Calculated properties

When NiCu2 (Cmcm) is calculated with EAM (force field), the volume is 11.7 Å³/atom.
We ran GFN1-xTB (tight binding) on Ge7Si (P-4m2) (-1.6% (001) biaxial strain) and found that its volume is 23.7 Å³/atom.
When the lanthanum indium oxide LaIn2O4 (Cmcm) is calculated with DFT-HSE06, the volume is 14.3 Å³/atom.
We ran MACE-MPA-0 (machine-learned potential) on Ta7Si (I4/mmm) and found that its volume is 17.4 Å³/atom.
When the Mg-Pd-Zn compound Mg4PdZn2 (R-3m) is calculated with BEEF-vdW, the volume is 19.4 Å³/atom.
We ran DFT (LDA) on the Co-Ni-Sn compound Co2NiSn (P4/mmm) and found that its volume is 12.0 Å³/atom.
We ran HSE06+D3 on C26H8F4N4S2 (P21/c) (at p = 1.5 GPa) and found that its volume is 10.8 Å³/atom. As measured, C26H8F4N4S2 (P21/c) at ambient pressure has a volume of 12.05 Å³/atom (298 K, diffraction).
When Hf3Zr3GeSi2 (P-62m) is calculated with PET-OMat-S (machine-learned potential), the volume is 19.6 Å³/atom.
When Pb2ZnSnTe4 (P4/mmm) is calculated with DFT-PBEsol, the volume is 30.5 Å³/atom.
We ran DFT-PBEsol on the potassium mercury fluoride K2HgF6 (Fm-3m) and found that its volume is 16.3 Å³/atom.
We ran DFT-r2SCAN on Ta3Mo5 (Imm2) and found that its volume is 16.4 Å³/atom.
When the vanadium molybdenum sulfide V2MoS8 (Cmm2) is calculated with r2SCAN+D3(BJ), the volume is 25.7 Å³/atom.
We ran PET-OMat-S (machine-learned potential) on the manganese tungsten oxide Mn3WO6 (R-3) (uniaxial [11-20] strain of -1.5%) (remark: not the ground state) and found that its volume is 12.5 Å³/atom. Experiment gives unstrained Mn3WO6 (R-3) a volume of 11.96 Å³/atom (diffraction).
When Mg3Be2Se2Te3 (Imm2) is calculated with optPBE-vdW, the volume is 26.8 Å³/atom.
We ran DFT-PBEsol on the Sc-Hf-Co compound Sc3HfCo4 (Pmmm) (NSP calculation) and found that its volume is 14.6 Å³/atom.
We ran MACE-MPA-0 (machine-learned potential) on RbGeO (I4/mmm) (remark: doubtful: it relaxed to a cell whose proportions differ from the given one's by over 8%) and found that its volume is 29.7 Å³/atom.
When the potassium iron selenide KFeSe2 (C2/c) (+1.5% (001) biaxial strain) is calculated with DFT-PBEsol, the volume is 26.3 Å³/atom.
When the lithium lutetium nickel silicide LiLuNiSi (F-43m) is calculated with DFT-HSE06, the volume is 14.3 Å³/atom.
We ran DFT-r2SCAN on the Ni-Pd-Sn compound NiPdSn8 (C222) and found that its volume is 23.5 Å³/atom.
When the barium tin telluride Ba2SnTe3 (C2/c) (at p = 3 GPa) is calculated with PET-MAD-S 1.6 (machine-learned potential), the volume is 37.2 Å³/atom.
When Y5BSe4 (I4/m) is calculated with DFT-r2SCAN, the volume is 23.3 Å³/atom.
When the scandium lithium silver telluride Sc2LiAgTe4 (Ima2) is calculated with DFT-PBEsol, the volume is 25.5 Å³/atom.
When BaRu2AsP (I4mm) is calculated with DFT-HSE06, the volume is 20.4 Å³/atom.
We ran DFT-PBEsol on Y3GaSe4S2 (P1) and found that its volume is 24.1 Å³/atom.